Computed values

Formula & Symmetry & Theory & Volume [Å³/atom] & observed \\
\hline
epsilon-TiH2 & - & vdW-DF2 & 8 & volume = 7.25 Å³/atom (diffraction) \\
TaNb3P4 (tantalum niobium phosphide) & C2 & rev-vdW-DF2 & 16 & - \\
FeNiO2 (iron nickel oxide) & R-3m & DFT (PBE) & 9 & - \\
Nb2O5 (niobium oxide) & Pbam & DFT (PBE) & 18 & Nb2O5 (C2/c): volume = 11.91 Å³/atom (diffraction) \\